Simulation summary

Crystal; Symmetry; System; Method; Remark; Result; observed
Cd3 Hg1 S3 Se1; No. 6; -; PBE+D3; -; calculated band gap 0.45 eV; -
Al3 Ga2 P5; No. 8; neutral P monovacancy (VP) (site 1 of 5), 30-atom cell; DFT-PBEsol; doubtful; "net spin moment of the cell 0.333 μB; largest spin moment on one atom 0.028 μB"; -
Hf1 Se4 Sn1; No. 12; two-dimensional crystal, 1 layer; HSE06@PBE; -; calculated smallest direct gap 1.757 eV; -
(0001) C1 Ti1 surface; No. 194; 8.6 Å film; DFT-PBE; -; "mean distance to the nearest neighbour 2.077 Å; distance between the film's outermost nuclei 6.353 Å; shortest distance between two atoms 2.067 Å"; -
C1 Ge1 Si2; No. 186; -; DFT-PBEsol; -; "lattice constant a 3.411 Å; lattice constant c 11.92 Å; density 3.891 g/cm³; mean distance to the nearest neighbour 2.033 Å; shortest distance between two atoms 1.905 Å"; -
Hf1 Mg2 O6 Zr1; No. 146; -; DFT (LDA); -; volume 11.2 Å³ per atom; -
(100) Mo1 Ti1 surface; No. 65; 7.9 Å film; DFT (LDA); doubtful: it includes the strain energy of another functional's geometry; surface energy 2.79 J/m²; -
MoSeTe; P-6m2; Nb substituting for Mo (next to 6 Se), 1 in 8; optB88-vdW; doubtful; calculated widest gap near the Fermi level 0.566 eV; -
Ba2SnPbO6; I4/m; (100) surface, 11.8 Å film; rVV10; -; calculated band gap 0.23 eV; -
CsCl-type RuAl; -; -; AM05; -; volume 13.2 Å³ per atom; volume 13.39 Å³/atom (diffraction)
Mg3 O8 Zn5; No. 156; neutral Zn-on-Mg antisite defect (ZnMg) (site 2 of 3), 48-atom cell; HSE06@PBE; -; "calculated widest gap near the Fermi level 3.088 eV; calculated gap between filled and empty levels 3.088 eV"; -
Al2 F8 K1 Rb1; No. 65; -; rSCAN; doubtful: it includes the strain energy of another functional's geometry; energy of mixing from KAlF4 and RbAlF4 in the P4/mbm structure 1.537 meV/atom; -
Co1 Ir1 Ni1 Ru1 Si8; No. 10; -; vdW-DF-cx; doubtful: it includes the strain energy of another functional's geometry; energy of mixing from RuCo2NiSi8 and RuIr2NiSi8 in the Cmmm structure 7.793 meV/atom; -
(101) As2 Ni2 Sr1 surface; No. 139; 7.7 Å film; rVV10; -; density of states within about 0.2 eV of the Fermi level 0.560 states/eV per atom; -
(110) bcc Ta surface; -; 9.3 Å film; DFT (LDA); -; density of states within about 0.2 eV of the Fermi level 1.285 states/eV per atom; -
(100) As1 In3 N2 surface; No. 44; 3.7 Å film; DFT-PBEsol; -; surface energy 0.65 J/m²; -